r2SCAN+D3(BJ) predicts that the Mg_In defect (next to 3 P and 1 Sb) in In4P2AsSb in No. 160 (1 of 16 replaced) (remark: doubtful: it includes the strain energy of another functional's geometry) has a substitution energy E_sub of -0.51 eV. DFT-PBE gives the Ge_Si^× defect (site 1 of 2) in Ge3Si2C3 in No. 156 (32-atom host supercell) an average outward displacement of the defect's nearest neighbors of 0.051 angstrom and a greatest distance moved by any host atom of 0.058 angstrom. DFT-PBEsol gives Mg2AsH in P4/mmm a DOS within ~0.4 eV of EF of 0.070 states/eV per atom. As measured, bulk Li2O (Fm-3m) has an optical gap of 6.6 eV (optical absorption). DFT-PBE gives the (111) surface of Li2O in No. 225 (t_film = 5.3 Å) a theoretical bandgap energy of 2.85 eV.